Task: estimate the rev-vdW-DF2 result for hexagonal germanium(II) selenide.
Answer: volume 24 Å³ per atom
Experimentally, GeSe (Pnma) has a volume of 22.91 Å³/atom (diffraction).

Q: What does evGW@r²SCAN give for cubic perovskite rubidium calcium hydride (+0.8% (001) biaxial strain)?
A: The theoretical lowest direct bandgap is 7.397 eV.

Task: estimate the r2SCAN result for Fe₃Sn₂Ge in P6/mmm (ferromagnetic alignment) (remark: doubtful).
Answer: spin polarization ratio near the Fermi energy 6.41 %

Task: estimate the PBEsol result for CaCo₃CuB in P6/mmm (+0.75% (0001) biaxial strain).
Answer: electronic DOS in a window of about ±0.4 eV centered on the Fermi energy 1.117 states/eV per atom, spin polarization ratio near the Fermi energy -61.22 %, maximum atom-resolved spin moment 0.879 μ_B, strain energy per atom 0.892 meV atom⁻¹ and direction-averaged in-plane stress σ_ip (positive for tension) 1.392 GPa

Task: estimate the r²SCAN+SOC result for Pt₂PbGe₂ in P6₃/mmc.
Answer: volume 20 Å³ per atom

Task: estimate the PBEsol result for PbHg6Te7 in R3m.
Answer: theoretical bandgap energy 0.0 eV

Task: estimate the SevenNet-l3i5 (machine-learned potential) result for Mg₂Al in P2₁/m.
Answer: volume 21 Å³ per atom

Q: What does r²SCAN+rVV10 give for CuNCO in Cm (remark: doubtful)?
A: The a-axis lattice constant is 6.358 Å.

Task: estimate the HSE06 result for Cu₇Ag in Fm-3m (constrained to the Pd₇Ag lattice).
Answer: electronic DOS in a window of about ±0.2 eV centered on the Fermi energy 0.286 states/eV per atom, elastic tensor component C11 59.11 GPa and elastic tensor component C12 29.53 GPa

Q: What does PBEsol give for half-Heusler YNiSb?
A: The hole conductivity effective mass (directional harmonic mean) is 0.257 m_e.

Q: What does r2SCAN give for TiNb₂Ir₄Al in R-3m?
A: The formation enthalpy is -0.6 eV per atom.

Task: estimate the TM result for Nb₁₀Si₇ in P-31m.
Answer: electronic DOS in a window of about ±0.4 eV centered on the Fermi energy 0.479 states/eV per atom

Q: What does r2SCAN give for Ga₄GeSb₂Se in I-42m?
A: The theoretical lowest direct bandgap is 0.327 eV.

Task: estimate the LDA result for TaAg₈ in I4/mmm.
Answer: electronic DOS in a window of about ±0.2 eV centered on the Fermi energy 0.406 states/eV per atom

Q: What does B1WC give for Mg2SnS4 in I-42m (+3.6% biaxial strain in the (100) plane)?
A: The theoretical bandgap energy is 3.5 eV.
In experiments on unstrained Mg2SnS4 (orthorhombic, Pnma), the band gap is 2.05 eV (approximate).

Q: What does PBEsol give for HfCuGe in P6₃/mmc?
A: The formation enthalpy is -0.5 eV per atom.

Task: estimate the revTPSS result for 4H-metallic silver (uniaxially strained by -3% along [0001]).
Answer: theoretical bandgap energy 0.0 eV
In the lab, unstrained Ag (phase not stated) shows a band gap of 0 eV (a metal, no gap).

Task: estimate the SevenNet-0 (machine-learned potential) result for Mn₃CdGe₂ in P6/mmm.
Answer: bulk modulus B 82 GPa

Q: What does rev-vdW-DF2 give for Pt₅SSe₈Te in P3m1?
A: The electronic DOS in a window of about ±0.4 eV centered on the Fermi energy is 0.308 states/eV per atom.

Task: estimate the r²SCAN+D4 result for C₇H₄Cl₂O in P2₁ (+3% (001) biaxial strain).
Answer: theoretical bandgap energy 3.0 eV

Q: What does SOGGA give for CdHg₃Zn₄S₈ in P3m1?
A: The hole conductivity effective mass (directional harmonic mean) is 0.243 m_e.

Task: estimate the PBEsol result for Ba₄HgPb₂ in R-3m.
Answer: minimum optical phonon frequency ω_min at the Γ point (imaginary modes negative) 31.02 cm^-1

Q: What does HSE06+D3(BJ) give for Hf₂Pt₂S₆TeSe in P1 (constrained to the Ti₂Pt₂S₆TeSe lattice)?
A: The theoretical bandgap energy is 0.7 eV.

Task: estimate the SevenNet-0 (machine-learned potential) result for YZrNO2 in I212121.
Answer: minimum optical phonon frequency ω_min at the Γ point (imaginary modes negative) -51.22 cm^-1

Task: estimate the LAK result for SrGeS₂ in P4/mmm.
Answer: average electron effective mass 0.20 m_e

Q: What does PBEsol give for IrF₄ (iridium(IV) fluoride) in Fdd2 (5 GPa)?
A: The electronic DOS in a window of about ±0.2 eV centered on the Fermi energy is 0.632 states/eV per atom and the spin polarization ratio near the Fermi energy is -93.92 %.

Q: What does PBEsol give for TiTaFeCo in F-43m ((001) in-plane biaxial strain of -3%, no out-of-plane cell relaxation)?
A: The electronic DOS in a window of about ±0.2 eV centered on the Fermi energy is 0.985 states/eV per atom, the Fermi velocity averaged over the Fermi surface is 3.029 10⁵ m/s, the spin polarization ratio near the Fermi energy is 19.36 %, the maximum atom-resolved spin moment is 0.858 μ_B, the E_MCA (positive: easy axis, negative: easy plane) is -0.032 meV atom⁻¹ and the magnetocrystalline anisotropy energy density (positive for an easy axis) is -0.407 MJ/m³.

Task: estimate the r2SCAN result for CsCaSbCl₆ in P312 (+0.5% (0001) biaxial strain).
Answer: onset of the high-absorption region (α ≥ 10/μm) 3.918 eV, reflectance (589 nm) 9.159 %, refractive index at 589 nm 1.868, optical extinction coefficient at a wavelength of 589 nm 0.000, refractive index at 193 nm 1.734 and optical extinction coefficient at a wavelength of 193 nm 1.994

Q: What does r²SCAN+rVV10 give for Mg₂Ge₅ZnO₈ in P4mm?
A: The volume is 14 Å³ per atom.

Task: estimate the EAM (force field) result for TaPt2Ni in I-4m2.
Answer: bulk modulus B 227 GPa

Task: estimate the r2SCAN result for Pt3Cu2 in R-3m (at 10 GPa).
Answer: electronic DOS in a window of about ±0.2 eV centered on the Fermi energy 0.728 states/eV per atom

Task: estimate the PBEsol result for Ag₂Al₂SeS₃ in C2/m.
Answer: average electron effective mass 0.49 m_e